Computed values

Task: estimate the EV93 result for Tl2RbKO2 [No. 8] (-2.4% biaxial strain in the (010) plane, other dimensions held).
Answer: mean electronic relative permittivity 4.799 and long-wavelength refractive index (mean over directions) 2.191

As measured, BeTe (F-43m) has an electronic permittivity of 6.9 and a refractive index of 2.65 (at 589 nm).
Task: estimate the r2SCAN+D3(BJ)-ATM result for BeTe [F-43m].
Answer: mean electronic relative permittivity 6.907, long-wavelength refractive index (mean over directions) 2.628 and birefringence (extraordinary less ordinary index) 0.000

Task: estimate the r2SCAN result for Cs2SeF2Cl4 [I4/mmm].
Answer: mean electronic relative permittivity 2.881, long-wavelength refractive index (mean over directions) 1.697 and birefringence (extraordinary less ordinary index) -0.202

Q: What does SOGGA give for CaIn2S4 (calcium indium sulfide) [No. 227]?
A: The mean electronic relative permittivity is 6.094, the long-wavelength refractive index (mean over directions) is 2.469 and the birefringence (extraordinary less ordinary index) is 0.000.

Task: estimate the r2SCAN result for MgInCl3 [Pm-3m].
Answer: mean electronic relative permittivity 3.803, long-wavelength refractive index (mean over directions) 1.950 and birefringence (extraordinary less ordinary index) 0.000

Q: What does PBEsol give for Co4P4SeS3 [No. 146]?
A: The mean electronic relative permittivity is 21.45 and the long-wavelength refractive index (mean over directions) is 4.632.

Q: What does r2SCAN+D3(BJ)-ATM give for Ag2SbAlTe4 [No. 82] (remark: doubtful)?
A: The mean electronic relative permittivity is 10.74 and the long-wavelength refractive index (mean over directions) is 3.277.

Task: estimate the PBEsol result for YScO3 [R3c].
Answer: mean electronic relative permittivity 4.564, long-wavelength refractive index (mean over directions) 2.136 and birefringence (extraordinary less ordinary index) -0.068

Q: What does PBEsol give for Cu3PS4 [Pmn21] (-0.8% biaxial strain in the (001) plane) (remark: doubtful)?
A: The mean electronic relative permittivity is 10.22 and the long-wavelength refractive index (mean over directions) is 3.196.

Task: estimate the r2SCAN result for Ca3BaO4 [No. 221].
Answer: mean electronic relative permittivity 3.657, long-wavelength refractive index (mean over directions) 1.912 and birefringence (extraordinary less ordinary index) 0.000

Q: What does PBEsol give for InAgMg2Se4 [No. 121] (at 4 GPa) (remark: doubtful)?
A: The mean electronic relative permittivity is 6.646 and the long-wavelength refractive index (mean over directions) is 2.578.

Task: estimate the r2SCAN result for Pb2AcLiSe4 [No. 139] (remark: doubtful).
Answer: mean electronic relative permittivity 10.77 and long-wavelength refractive index (mean over directions) 3.281

Task: estimate the PBEsol result for NaAsSe3 [No. 12] (remark: doubtful).
Answer: mean electronic relative permittivity 14.25 and long-wavelength refractive index (mean over directions) 3.775

Q: What does LDA give for ZrHfSi2O8 [No. 119]?
A: The mean electronic relative permittivity is 4.071, the long-wavelength refractive index (mean over directions) is 2.018 and the birefringence (extraordinary less ordinary index) is 0.053.

Task: estimate the PBEsol result for In2Sc3YN6 [No. 156] (remark: doubtful).
Answer: mean electronic relative permittivity 10.71 and long-wavelength refractive index (mean over directions) 3.273

Task: estimate the HLE16 result for ZrK2H6 [No. 189].
Answer: mean electronic relative permittivity 3.450, long-wavelength refractive index (mean over directions) 1.857 and birefringence (extraordinary less ordinary index) 0.294

Task: estimate the PBEsol result for PbMg2CdTeSSe2 [P1].
Answer: mean electronic relative permittivity 7.152 and long-wavelength refractive index (mean over directions) 2.674

Task: estimate the PBEsol result for AlInCaTe4 [No. 125] (remark: doubtful).
Answer: mean electronic relative permittivity 10.72 and long-wavelength refractive index (mean over directions) 3.275

In experiments on unstrained ZnTe (F-43m), the electronic permittivity is 7.4 and the refractive index is 2.98 (visible).
Task: estimate the AM05+U result for wurtzite ZnTe [P63mc] (+1.2% biaxial strain in the (10-10) plane) (remark: doubtful).
Answer: mean electronic relative permittivity 8.283 and long-wavelength refractive index (mean over directions) 2.878

Q: What does r2SCAN give for AlAgCs2Cl6 [No. 225] (on the lattice of Cs2KAlCl6)?
A: The mean electronic relative permittivity is 2.932, the long-wavelength refractive index (mean over directions) is 1.712 and the birefringence (extraordinary less ordinary index) is 0.000.

Measurements on AlSb (F-43m) find an electronic permittivity of 10.2 (cubic) and a refractive index of 3.14 (high-frequency optical limit).
Q: What does PBEsol give for zinc-blende aluminum antimonide?
A: The mean electronic relative permittivity is 12.01, the long-wavelength refractive index (mean over directions) is 3.465 and the birefringence (extraordinary less ordinary index) is 0.000.

Task: estimate the PBEsol result for Cu2YLaS4 [No. 164].
Answer: mean electronic relative permittivity 5.743 and long-wavelength refractive index (mean over directions) 2.397

Task: estimate the r2SCAN result for Ru3As7P5 [No. 1] (+1% uniaxial strain along [010]) (remark: doubtful).
Answer: mean electronic relative permittivity 17.61 and long-wavelength refractive index (mean over directions) 4.197

Q: What does r2SCAN+D4 give for AuKRbSb [No. 11] (remark: doubtful)?
A: The mean electronic relative permittivity is 6.584 and the long-wavelength refractive index (mean over directions) is 2.566.